revPBE+D3 run on nichromite (nickel chromite) (remark: D3 may have made this false) finished: cell volume per atom = 10.2 Å3/atom [expt.: volume = 10.24 Å³/atom (302 K, diffraction)]
revPBE run on Ba2GdInTe5 (Cmc21) finished: unit-cell parameter a = 4.637 Å, unit-cell edge length b = 20.969 Å, lattice constant c = 14.469 Å [expt.: a = 4.501 Å (153 K, X-ray diffraction, on the paper's own axes)]
DFT (LDA) run on zircon-type neodymium vanadate (remark: without LO-TO splitting) finished: highest Γ-point phonon frequency = 905 cm⁻¹ [expt.: highest zone-centre phonon = 871 cm⁻¹ (zircon, single crystal, 298 K, A1g, highest Raman-active mode)]
DFT-PBE run on β-sodium ferrite finished: spin moment of iron = 3.23 Bohr magnetons [expt.: ordered moment = 4.2 μB (β, for Fe, 290 K)]
B3LYP run on diyttrium carbide electride finished: theoretical E_g (direct) = 0.66 eV
DFT-HSE06 run on blue vitriol (CuSO4·5H2O) finished: theoretical E_g (direct) = 4.38 eV
PBE0 run on LaRhO3 (Pnma) finished: cell volume per atom = 12.4 Å3/atom [expt.: volume = 12.43 Å³/atom (294 K, diffraction)]
r2SCANh run on cesium nitrate-II finished: theoretical electronic band gap = 5.11 eV
RPBE run on osmium sesquisilicide (Pbcn, No. 60) finished: theoretical E_g (direct) = 0.85 eV [expt.: band gap = 2.3 eV (orthorhombic)]
AM05 run on K3SmAs2S8 (C2/c, No. 15) finished: unit-cell parameter a = 10.482 Å, unit-cell edge length b = 19.315 Å, lattice constant c = 9.092 Å, β = 118.36 deg
r2SCAN+rVV10 run on gadolinium hexaboride (Pm-3m, No. 221) finished: cell volume per atom = 9.8 Å3/atom [expt.: volume = 9.93 Å³/atom (diffraction)]
vdW-DF3-opt2 run on cesium tetrachlorocuprate(II) (Pnma, No. 62) finished: unit-cell parameter a = 9.665 Å, unit-cell edge length b = 7.472 Å, lattice constant c = 12.165 Å [expt.: a = 9.76, b = 7.609, c = 12.397 Å (diffraction, on the paper's own axes)]
vdW-DF2 run on gamma-cuprous chloride finished: unit-cell parameter a = 5.613 Å [expt.: a = 5.406 Å (γ, cubic, 298 K)]
vdW-DF-cx run on olivine-type beryllium aluminum oxide finished: unit-cell parameter a = 9.446 Å, unit-cell edge length b = 5.500 Å, lattice constant c = 4.447 Å [expt.: a = 9.396, b = 5.471, c = 4.424 Å (298 K, diffraction, on the paper's own axes)]
r2SCAN+D4 run on AlB2-type holmium diboride finished: cell volume per atom = 11.8 Å3/atom [expt.: volume = 11.85 Å³/atom (diffraction)]
DFT-HSE06 run on orthorhombic ZnSb (Pbca), on the r2SCAN structure finished: theoretical E_g (direct) = 0.94 eV
vdW-DF3-opt2 run on 2H-molybdenum diselenide (P63/mmc, No. 194) finished: polycrystalline shear modulus G = 36.3 GPa, polycrystalline Young's modulus E = 88.0 GPa, isotropic transverse contraction ratio = 0.213, second-order elastic constant C11 = 180 GPa, second-order elastic constant C12 = 42.5 GPa, second-order elastic constant C13 = 12.9 GPa [expt.: C11 = 191 GPa (single crystal, micro-Brillouin light scattering), C12 = 49 GPa (single crystal, micro-Brillouin light scattering)]
BEEF-vdW run on TaMn2 Laves phase (remark: in its own antiferromagnetic order) finished: net magnetic moment μ = 0.00 μ_B/atom
PBE+D3 run on L10 TiRh finished: unit-cell parameter a = 2.925 Å, lattice constant c = 3.375 Å [expt.: a = 2.988, c = 3.35 Å (diffraction)]
revPBE run on sursassite (Mn2Al3Si3O11(OH)3) finished: cell volume per atom = 9.6 Å3/atom [expt.: volume = 9.33 Å³/atom (diffraction)]
DFT-HSE06 run on scheelite-type CaMoO4 (I41/a) finished: ε_inf = 3.49
AM05 run on niobium mononitride (Fm-3m, No. 225) finished: formation energy per atom = -1.08 eV atom⁻¹ [expt.: NbN (phase not stated): formation enthalpy = -56.2 kcal/mol, or -1.22 eV/atom (298 K)]
optB86b-vdW run on CsCdInTe3 (C2/c, No. 15) finished: formation energy per atom = -0.62 eV atom⁻¹
optB88-vdW run on chalcopyrite zinc tin arsenide finished: formation energy per atom = -0.19 eV atom⁻¹ [expt.: formation enthalpy = -58.6 kJ/mol, or -0.152 eV/atom]
an optimally tuned hybrid with spin-orbit coupling run on LiBaB9O15 (R-3c, No. 167), geometry: r2SCAN finished: theoretical electronic band gap = 9.62 eV
AM05 run on barium orthotitanate (P21/c, No. 14) finished: cell volume per atom = 17.6 Å3/atom [expt.: volume = 17.65 Å³/atom (diffraction)]
r2SCAN+D3 run on RbAuI3 (C2/m, No. 12) finished: formation energy per atom = -0.76 eV atom⁻¹
DFT-r2SCAN run on europium(II) oxide (Fm-3m, No. 225) finished: polycrystalline shear modulus G = 65.6 GPa, polycrystalline Young's modulus E = 163 GPa, isotropic transverse contraction ratio = 0.242, second-order elastic constant C11 = 217 GPa, second-order elastic constant C12 = 48.9 GPa, second-order elastic constant C13 = 48.9 GPa [expt.: C11 = 192 GPa (single crystal, 78 K, ultrasonic velocities), C12 = 42 GPa (ultrasonic velocity)]
optB88-vdW run on SmBiW2O9 (Pnma, No. 62) finished: unit-cell parameter a = 32.665 Å, unit-cell edge length b = 5.709 Å, lattice constant c = 3.999 Å [expt.: a = 32.38, b = 5.664, c = 3.996 Å (293 K, diffraction, on the paper's own axes)]
AM05 run on UO (Fm-3m) finished: theoretical electronic band gap = 0.00 eV
BLYP run on tetragonal thallium monoselenide finished: cell volume per atom = 34.3 Å3/atom [expt.: volume = 28.02 Å³/atom (diffraction)]
revPBE+D3 run on tetraberyllium boride (P4/nmm, No. 129) finished: cell volume per atom = 7.2 Å3/atom [expt.: volume = 8.00 Å³/atom (diffraction)]